Crystal & Space group & System & Functional & Result & experimental value \\
\hline
sodium cobalt oxide & No. 122 & - & r2SCAN+U & largest atomic magnetic moment 2.77 μ_B; net magnetization 0.00 T; FM stabilisation energy against the most favourable competing order -266 meV per magnetic atom & - \\
NiAs-type titanium monoselenide & - & - & r2SCAN meta-GGA & largest atomic magnetic moment 1.02 μ_B; net magnetization 0.00 T; magnitude of the spin polarisation of the Fermi-level density of states 0.0 %; FM stabilisation energy against the most favourable competing order -57 meV per magnetic atom & - \\
TlBSe$_3$ & No. 9 & - & DFT (PBE) & E$_f$ -0.24 eV per atom & - \\
Cu$_2$CaS$_2$ & No. 58 & - & r2SCAN+rVV10 & ρ$_{calc}$ 4.33 g/cc; ΔE vs. competing phases 56 meV/atom; atomization energy per atom 4.40 eV per atom & - \\
Pb$_2$CaTe$_3$ & No. 167 & - & r2SCAN+rVV10 & cell volume per atom 34.1 Å³/atom & - \\
VNaCl$_3$ & No. 58 & - & DFT (PBE) & cell volume per atom 25.2 Å³/atom & - \\
KZrSe2 & R-3m & - & r2SCAN+rVV10 & ρ$_{calc}$ 4.77 g/cc; atomization energy per atom 4.66 eV per atom; density of states at the Fermi energy 0.447 per eV per atom & - \\
KMnO2 & P2_1/m & - & r2SCANh & theoretical bandgap 3.43 eV & - \\
barium orthotitanate & No. 12 & - & DFT (PBE) & cell volume per atom 18.1 Å³/atom & Ba2TiO4 (P21/c): volume = 17.61 Å³/atom (diffraction) \\
PrB$_2$O$_4$Cl & No. 2 & - & r2SCAN+rVV10 & E$_f$ -2.96 eV per atom & - \\
Hf$_2$As$_4$O$_{13}$F$_2$ & No. 5 & - & r2SCAN+rVV10 & E$_f$ -2.17 eV per atom & - \\
PtLa$_2$N$_2$ & No. 139 & - & HSE06 hybrid DFT & cell volume per atom 17.7 Å³/atom & - \\
Ru$_3$FeScSi$_3$ & No. 166 & - & r2SCAN meta-GGA & E$_f$ -0.58 eV per atom & - \\
Zr$_5$Mg$_2$O$_{12}$ & No. 2 & - & DFT (PBE) & cell volume per atom 12.0 Å³/atom & - \\
Cr3GaN & P-4m2 & - & r2SCAN meta-GGA & E$_f$ -0.35 eV per atom & - \\
CuLa$_2$CsSe$_4$ & No. 63 & - & r2SCAN+rVV10 & magnetic moment 0.00 μ_B/atom & - \\
AlCuNb & No. 74 & - & r2SCAN meta-GGA & ρ$_{calc}$ 7.00 g/cc; ΔE vs. competing phases -36 meV/atom; atomization energy per atom 5.00 eV per atom; density of states at the Fermi energy 0.46 per eV per atom & - \\
Zn$_2$Sr$_3$Ge$_2$ & No. 71 & - & r2SCAN meta-GGA & magnetic moment 0.00 μ_B/atom & - \\
α-chromium & - & - & DFT (PBE) & magnetic moment 0.00 μ_B/atom & - \\
FeMoCl4 & I4/m & - & r2SCAN+U+rVV10 & largest atomic magnetic moment 3.52 μ_B; net magnetization 0.00 T & - \\
vacancy-ordered double perovskite cesium hexabromopalladate(IV) & - & - & rev-vdW-DF2 & theoretical bandgap 0.49 eV & band gap = 1.6 eV \\
Cr$_2$GeO$_5$ & No. 2 & transition: Néel & r2SCAN fit to orders & mean-field Néel temperature T_N from energy mapping 226 K; θ$_{CW}$ (fit to energies of magnetic configurations) -185 K; width of the magnon spectrum from mapping the energies of magnetic orders onto a spin model 41 meV; magnon speed from a fit to the energies of magnetic configurations 7.0 km s⁻¹ & - \\
La$_2$O$_2$NF & No. 12 & - & r2SCAN meta-GGA & magnetic moment 0.00 μ_B/atom & - \\
BeGeF$_4$ & No. 11 & - & DD-RSH-CAM with spin-orbit coupling & theoretical bandgap 9.16 eV & - \\